Formula	Symmetry	Case	Method	Atomic volume [Å³/atom]	experiment
AuBiH₄	Cmmm	-	PBE+D3(BJ)	12.6	-
CuPt-ordered Ga2PAs	R3m	-	MS2	21.2	-
Sc₄Al₃Ru	Im-3m	-	GGA-PBE	18.6	-
Re₄S₄Se₃Te	P3m1	-	PBE+D3(BJ)	18.7	-
InBeN	P2₁/c	-	r2SCAN+D4	13.2	-
NbReSe₄	P-6m2	-	PBE+D3(BJ)	20.1	-
B₂NP	P3m1	-	rev-vdW-DF2	10.8	-
W₂MoReS₈	P-6m2	biaxial ε∥ = +2%, (0001) plane	PBE+D3(BJ)	17.8	-
Ni₃Sn	Fm-3m	-	GGA-PBE	13.3	volume 13.37 Å³/atom (diffraction)
ordered SnS₀.₈Se₀.₂	Immm	biaxial ε∥ = -2%, (001) plane	PET-MAD-S 1.6 (machine-learned potential)	24.7	-
Cd₂MgSeTe₂	P3m1	-	revPBE+D3(BJ)	31.3	-
CaMgBiF	P4/nmm	-	PET-MAD-S 1.6 (machine-learned potential)	22.3	-
PdNiGe₂	P2₁/m	-	GGA-PBEsol	14.5	-
YSc₂AlN₄	Pmmm	-	PET-OMat-S (machine-learned potential)	11.7	-
Hf₂Si₂SeS	P4mm	[001] axis strained uniaxially by +1.5%	rev-vdW-DF2	17.4	-
ordered Ge₀.₁₂₅Si₀.₈₇₅	Amm2	biaxial ε∥ = -0.5%, (100) plane	GGA-PBEsol	20.3	-
Sr₂ZrTiO₆	Pmm2	-	r2SCAN meta-GGA	13.3	-
Mo6FeCo6	R-3m	-	GGA-PBE	12.7	-
WReO₆	Fm-3m	-	CHGNet 0.3.0 (machine-learned potential)	14.1	-
hcp Ru	P63/mmc	at 12 GPa	GFN1-xTB (tight binding)	13.4	Ru (P63/mmc) at ambient pressure: volume 13.55 Å³/atom (diffraction)
Se	Pmma	-	DFT-LDA	21.5	Se (P21/c): volume 29.25 Å³/atom (150 K, diffraction)
CdMg₂ZnS₃Se	Cm	biaxial ε∥ = +2.4%, (001) plane	r2SCAN meta-GGA	23.6	-
TiSnSi2O8	P-4m2	-	GGA-PBEsol	21.6	-
RhCu₂Al₆	C2/m	under 10 GPa pressure	PET-OMat-S (machine-learned potential)	15.2	-
Hf2Ag	I4/mmm	-	GGA-PBE	20.8	-
VMo₃S₆Se₂	Pm	-	PBE+D3(BJ)	17.6	-
BiRuSc₂O₆	R3	-	SevenNet-l3i5 (machine-learned potential)	12.8	-
Mg8CoNiO10	P1	-	PBE+U	12.2	-
ordered Hf₀.₂₅Ti₀.₇₅N	P4/mmm	biaxial ε∥ = +1.5%, (100) plane	GGA-PBE	10.4	-
ordered Hf₀.₂₅Ti₀.₇₅Si	P2₁/m	-	r2SCAN meta-GGA	15.3	-
In₂GaAlN₄	P3m1	-	GFN1-xTB (tight binding)	15.0	-
SrCdSi₃	I4mm	-	GGA-PBE	21.6	-